Computed values

formula, space group, case, method, mean atomic volume [A^3/atom], observed
GaAl3As4, Pm, -, DFT-PBE, 23.6, -
tetragonal intermetallic Ru₂Ni, P4/nmm, ε_biax = -1% in the (100) plane, PET-MAD-S 1.6 (machine-learned potential), 12.4, -
trigonal ordered Mg₀.₅Cd₀.₅S, P3m1, [112̄0] axis strained uniaxially by -2%, DFT-PBEsol, 23.5, -
orthorhombic lead tin selenide (Pb₂SnSe₃), Immm, -, DFT-PBE, 29.2, -
cubic Sb, Pm3̄m, pressure: 8 GPa, DFT-r2SCAN, 26.5, Sb (Pm-3m) at ambient pressure: volume 31.55 Å³/atom (diffraction)
B6N5P, P-6m2, at 2 GPa, r2SCAN+D3(BJ), 9.7, -
orthorhombic ordered YTa₀.₅Nb₀.₅O₄, Pnc2, -, DFT-PBEsol, 12.6, -
orthorhombic ordered SnCdSe₁.₅Te₀.₅, Pmmm, -, DFT-PBE, 26.9, -
trigonal SnHfS₂Se₂, P3m1, ε_biax = -1.5% in the (0001) plane, PBE+D3(BJ), 23.1, -
Hf3ZrNb2N6, P3m1, -, DFT-r2SCAN, 11.3, -
trigonal NbAsBr, P3m1, -, rev-vdW-DF2, 22.5, -
B4 MgO, -, ε_biax = -1.5% in the (112̄0) plane, rigid-ion Morse (force field), 11.9, "unstrained MgO (Fm-3m): volume 9.33 Å³/atom (298 K, diffraction)"
rhombohedral ordered YSc₀.₅Al₀.₅N₂, R3m, -, PET-OMat-S+D3(BJ) (machine-learned potential), 12.0, -
cubic calcium boride (CaB₆), Pm3̄m, [001] axis strained uniaxially by -1.5%, DFT (LDA), 9.6, unstrained CaB6 (Pm-3m): volume 10.21 Å³/atom (diffraction)
SnGe, F-43m, -, GFN1-xTB (tight binding), 28.3, -
trigonal ordered HfW₀.₅Mo₁.₅N₃, P3m1, [0001] axis strained uniaxially by +0.8%, DFT-PBEsol, 10.4, -
hexagonal ordered In₀.₅Ga₀.₅Se₀.₅Te₀.₅, P6̄m2, -, PBE+D3(BJ), 29.5, -
orthorhombic ordered Al₀.₅In₀.₅N, Pmma, -, DFT (LDA), 16.2, -
monoclinic ordered In₀.₅Al₀.₅Sb, Cm, ε_biax = +0.75% in the (010) plane, PET-MAD-S 1.6 (machine-learned potential), 32.4, -
rhombohedral SnGe₂N₄, R3m, -, WC, 11.4, -
hexagonal ordered VW₀.₅Mo₀.₅S₄, P6̄m2, -, rev-vdW-DF2, 17.5, -
Ti3NbB4, Pm, -1.2% biaxial strain in the (010) plane, MACE-MPA-0 (machine-learned potential), 10.6, -
LaLuAl2O6, P4/mmm, at 10 GPa, DFT-PBEsol, 9.8, -
orthorhombic Pb₃S₂Se, Immm, -, optB88-vdW, 28.6, -
TaCrN2, Imm2, -, PET-OMat-S (machine-learned potential), 9.6, -
trigonal ruthenium zirconium nitride (Ru₂ZrN₃), P3̄m1, -, DFT-PBE, 11.1, -
tetragonal GaCuSeTe, P4/mmm, -, DFT-PBE, 21.0, -
tetragonal titanium niobium oxide (TiNbO₄), I4̄m2, -, CHGNet 0.3.0 (machine-learned potential), 12.6, -
Cd2STe, P3m1, -0.5% uniaxial strain along [11-20], Stillinger-Weber (force field), 29.1, -
rhombohedral intermetallic Cu₂Co₃Ni₃, R3̄m, pressure: 20 GPa, EAM (force field), 10.1, -
rhombohedral calcium lead platinum oxide (CaPbPt₃O₈), R3m, -, PET-OMat-S (machine-learned potential), 14.4, -
trigonal gold zinc tin oxide (Au₂ZnSnO₄), P3̄m1, -, DFT (LDA), 13.5, -